Simulation summary

DFT (PBE) gives orthorhombic Pb2OFCl in Cmme (biaxial ε∥ = +1.6%, (001) plane) an a-axis lattice constant of 5.928 Å, a b of 13.05 Å, a lattice parameter c of 5.839 Å, a mass density of 7.132 g/cm^3, a mean distance to the closest neighbouring atom of 2.552 Å and a shortest center-to-vertex distance in the O coordination polyhedron of 2.348 Å. Experimentally, Pb2OFCl (Cmme) has a = 5.729, b = 12.56, c = 5.729 Å (diffraction, on the paper's own axes).

DFT (PBEsol) gives CdGeN2 in R3m (at 12 GPa) an a-axis lattice constant of 3.185 Å, a lattice parameter c of 17.02 Å, a mass density of 7.096 g/cm^3, a mean distance to the closest neighbouring atom of 1.886 Å and an avg. NN distance at the Cd site (4 neighbors) of 2.140 Å.

DFT (PBEsol) gives cubic Rb4ZrSe4 in P-43m an a-axis lattice constant of 6.925 Å, a mass density of 3.746 g/cm^3, a mean distance to the closest neighbouring atom of 2.944 Å, a shortest center-to-vertex distance in the Zr coordination polyhedron of 2.527 Å and a longest Zr–X distance (X = first-shell neighbor) of 2.527 Å.

PBE+U predicts that Ag2NiGeO4 in Pc has an a-axis lattice constant of 5.869 Å, a b of 5.511 Å, a lattice parameter c of 8.919 Å and a conventional unit cell angle β of 128.5 deg.

DFT (PBE) predicts that trigonal CoAg2Al in P3m1 (collinear AFM, moments changing sign from one (0001) plane to the next) has an a-axis lattice constant of 2.852 Å, a lattice parameter c of 8.724 Å, a mass density of 8.150 g/cm^3 and a mean distance to the closest neighbouring atom of 2.603 Å.

DFT (PBEsol) predicts that rhombohedral SrTiNi2Sb2 in R3m has an a-axis lattice constant of 4.256 Å, a lattice parameter c of 23.76 Å, a mass density of 6.634 g/cm^3 and a mean distance to the closest neighbouring atom of 2.526 Å.

rev-vdW-DF2 predicts that trigonal Mn2Sb2O5 in P-3m1 has an a-axis lattice constant of 3.349 Å, a lattice parameter c of 12.65 Å, a mass density of 5.857 g/cm^3, a mean distance to the closest neighbouring atom of 2.213 Å, a shortest center-to-vertex distance in the Sb coordination polyhedron of 2.187 Å and a longest Sb–X distance (X = first-shell neighbor) of 2.187 Å.

r2SCAN meta-GGA predicts that paraelectric lithium tantalate has an a-axis lattice constant of 5.187 Å, a lattice parameter c of 13.70 Å, a mass density of 7.363 g/cm^3, a mean distance to the closest neighbouring atom of 1.968 Å, a shortest center-to-vertex distance in the Ta coordination polyhedron of 1.986 Å and a longest Ta–X distance (X = first-shell neighbor) of 1.986 Å. In the lab, it shows a = 5.22, c = 13.763 Å (trigonal). In the lab, LiTaO3 (R3c) shows a density of 7450 kg/m³ (single crystal, trigonal 3m).

rev-vdW-DF2 predicts that trigonal HfZrNbSe6 in P3m1 has an a-axis lattice constant of 3.659 Å, a lattice parameter c of 18.45 Å, a mass density of 6.494 g/cm^3 and a mean distance to the closest neighbouring atom of 2.660 Å.

DFT (PBEsol) predicts that TiW6 in Fmmm has an a-axis lattice constant of 3.149 Å, a b of 4.474 Å, a lattice parameter c of 31.19 Å, a mass density of 17.40 g/cm^3, a mean distance to the closest neighbouring atom of 2.723 Å and a shortest center-to-vertex distance in the W coordination polyhedron of 2.717 Å.

DFT (PBE) predicts that hexagonal TiNb2V3Co6 in P6_3mc has an a-axis lattice constant of 4.784 Å and a lattice parameter c of 15.86 Å.

DFT (PBE) predicts that delafossite PdCrO2 (remark: not the ground state) has an a-axis lattice constant of 2.973 Å, a lattice parameter c of 18.12 Å, a mass density of 6.839 g/cm^3, a mean distance to the closest neighbouring atom of 1.994 Å, a shortest center-to-vertex distance in the Cr coordination polyhedron of 1.983 Å and a longest Cr–X distance (X = first-shell neighbor) of 1.983 Å. Experimentally, it has a = 2.923, c = 18.093 Å (delafossite, 300 K, hexagonal setting, synchrotron X-ray powder diffraction).

r2SCAN meta-GGA predicts that monoclinic ordered Hf0.25Zr0.25Ti0.5O2 in Cm (ε_[010] = -2%, uniaxial) has an a-axis lattice constant of 12.82 Å, a b of 3.792 Å, a lattice parameter c of 6.801 Å, a mass density of 5.195 g/cm^3, a mean distance to the closest neighbouring atom of 1.898 Å and a shortest center-to-vertex distance in the Ti coordination polyhedron of 1.749 Å.

DFT (PBEsol) gives BaCaTi2O6 in Fm-3m an a-axis lattice constant of 7.841 Å, a mass density of 5.087 g/cm^3 and a mean distance to the closest neighbouring atom of 2.123 Å.

DFT (PBE) gives hexagonal sodium peroxide (NaO) in P-62m (biaxial ε∥ = -2.4%, (11-20) plane) an a-axis lattice constant of 6.188 Å, a lattice parameter c of 4.400 Å, a mass density of 2.614 g/cm^3, a mean distance to the closest neighbouring atom of 1.952 Å, a shortest center-to-vertex distance in the Na coordination polyhedron of 2.313 Å and a longest Na–X distance (X = first-shell neighbor) of 2.482 Å. Experimentally, unstrained NaO (hexagonal, P-62m) has a = 6.22, c = 4.47 Å and a density of 2.6 g/cm³.

DFT (PBE) predicts that orthorhombic TiNbAl6 in Cmmm (ε_[100] = -1.5%, uniaxial) has an a-axis lattice constant of 5.358 Å, a b of 8.668 Å, a lattice parameter c of 5.444 Å, a mass density of 3.975 g/cm^3, a mean distance to the closest neighbouring atom of 2.679 Å and a shortest center-to-vertex distance in the Nb coordination polyhedron of 2.679 Å.

PBE+U predicts that MnBiVO5 in P-1 has an a-axis lattice constant of 5.477 Å, a b of 7.057 Å and a lattice parameter c of 7.134 Å. As measured, it has a = 6.912, b = 6.991, c = 5.354 Å (X-ray diffraction, on the paper's own axes).

DFT (PBEsol) predicts that trigonal Ru3CoAl6 in P3m1 (ε_[1-100] = +0.5%, uniaxial) has an a-axis lattice constant of 4.141 Å, a lattice parameter c of 10.02 Å, a mass density of 5.867 g/cm^3, a mean distance to the closest neighbouring atom of 2.470 Å, a shortest center-to-vertex distance in the Ru coordination polyhedron of 2.460 Å and a longest Ru–X distance (X = first-shell neighbor) of 2.852 Å.

DFT (PBEsol) predicts that orthorhombic GeSi2O6 in C222 (ε_[001] = +0.8%, uniaxial) has an a-axis lattice constant of 5.157 Å, a b of 9.046 Å, a lattice parameter c of 5.740 Å, a mass density of 2.788 g/cm^3, a mean distance to the closest neighbouring atom of 1.641 Å and an average strain perpendicular to the loading direction of -0.354 %.

DFT (PBEsol) predicts that rhombohedral ScInGa2O6 in R3 (biaxial ε∥ = -0.75%, (0001) plane) has an a-axis lattice constant of 5.147 Å, a lattice parameter c of 14.10 Å, a mass density of 6.087 g/cm^3, a mean distance to the closest neighbouring atom of 1.969 Å, a shortest center-to-vertex distance in the Sc coordination polyhedron of 2.035 Å and a longest Sc–X distance (X = first-shell neighbor) of 2.187 Å.

DFT (PBEsol) predicts that beta-NaFeO2-type magnesium silicon nitride has an a-axis lattice constant of 5.276 Å, a b of 6.472 Å, a lattice parameter c of 4.994 Å, a mass density of 3.132 g/cm^3, a mean distance to the closest neighbouring atom of 1.827 Å and a shortest center-to-vertex distance in the Mg coordination polyhedron of 2.070 Å. In experiments on it, a = 5.271, b = 6.469, c = 4.984 Å (10 K, time-of-flight neutron powder diffraction, on the paper's own axes) and the density is 3.12 g/cm³ (X-ray density, X-ray powder diffraction).

DFT (PBEsol) gives Hf3ZrN4 in Cmmm (-0.75% biaxial strain in the (001) plane) an a-axis lattice constant of 6.326 Å, a b of 8.948 Å, a lattice parameter c of 3.204 Å, a mass density of 12.50 g/cm^3, a mean distance to the closest neighbouring atom of 2.226 Å and a shortest center-to-vertex distance in the N coordination polyhedron of 2.208 Å.

DFT (PBEsol) gives rhombohedral ordered Ba0.5Sr0.5Hf0.5Zr0.5O3 in R-3m (ε_[1-100] = -2%, uniaxial) an a-axis lattice constant of 5.780 Å, a lattice parameter c of 28.90 Å, a mass density of 6.953 g/cm^3, a mean distance to the closest neighbouring atom of 2.225 Å, a shortest center-to-vertex distance in the O coordination polyhedron of 2.046 Å and a longest O–X distance (X = first-shell neighbor) of 2.082 Å.

PBE+D3(BJ) predicts that trigonal ordered W0.5Mo0.5Se1.5Te0.5 in P3m1 (ε_[0001] = -1.6%, uniaxial) has an a-axis lattice constant of 3.335 Å, a lattice parameter c of 12.80 Å, a mass density of 8.675 g/cm^3, a mean distance to the closest neighbouring atom of 2.564 Å, a shortest center-to-vertex distance in the Mo coordination polyhedron of 2.526 Å and a longest Mo–X distance (X = first-shell neighbor) of 2.700 Å.

DFT (PBEsol) gives a sheet of manganese phosphorus trisulfide (MnPS3) (remark: not the ground state) an a-axis lattice constant of 5.942 Å, a mean distance to the closest neighbouring atom of 2.139 Å and a thickness t measured between outermost atomic centres of 3.189 Å.

DFT (PBEsol) gives tetragonal ordered Sn0.2Si0.3Ge0.5 in I-4m2 (ε_[110] = -1.6%, uniaxial) an a-axis lattice constant of 4.048 Å, a lattice parameter c of 28.98 Å, a mass density of 4.790 g/cm^3, a mean distance to the closest neighbouring atom of 2.457 Å, a shortest center-to-vertex distance in the Sn coordination polyhedron of 2.592 Å and a longest Sn–X distance (X = first-shell neighbor) of 2.592 Å.

r2SCAN meta-GGA predicts that monoclinic ordered Mg0.5Zn0.5O in Cm has an a-axis lattice constant of 5.635 Å, a b of 9.758 Å, a lattice parameter c of 5.162 Å, a mass density of 4.271 g/cm^3, a mean distance to the closest neighbouring atom of 1.966 Å and a conventional unit cell angle β of 90.01 deg.

DFT (PBE) gives Sr2SiN2Cl2 in C2/m an a-axis lattice constant of 10.86 Å, a b of 4.245 Å, a lattice parameter c of 7.204 Å, a mass density of 3.087 g/cm^3, a mean distance to the closest neighbouring atom of 2.278 Å and a conventional unit cell angle β of 101.7 deg.

DFT (PBEsol) gives orthorhombic ordered Sn0.5Ge0.5O2 in Pmn2_1 an a-axis lattice constant of 3.066 Å, a b of 9.232 Å, a lattice parameter c of 4.575 Å, a mass density of 6.548 g/cm^3 and a mean distance to the closest neighbouring atom of 1.941 Å.

DFT (PBEsol) predicts that Pb2SbNbO6 in Amm2 has an a-axis lattice constant of 6.008 Å, a b of 3.974 Å, a lattice parameter c of 13.01 Å, a mass density of 7.756 g/cm^3 and a mean distance to the closest neighbouring atom of 2.051 Å.

DFT (PBEsol) predicts that monoclinic MnVAs2Br2 in Pm (P = 0.5 GPa) has an a-axis lattice constant of 5.736 Å, a b of 3.430 Å, a lattice parameter c of 6.065 Å, a mass density of 5.782 g/cm^3, a mean distance to the closest neighbouring atom of 2.432 Å and a shortest center-to-vertex distance in the As coordination polyhedron of 2.365 Å.

DFT (PBEsol) gives tetragonal Sr2HfSnO6 in P4/mmm (P = 4 GPa) an a-axis lattice constant of 4.065 Å, a lattice parameter c of 8.070 Å, a mass density of 7.079 g/cm^3, a mean distance to the closest neighbouring atom of 2.184 Å, a shortest center-to-vertex distance in the Hf coordination polyhedron of 2.033 Å and a longest Hf–X distance (X = first-shell neighbor) of 2.037 Å.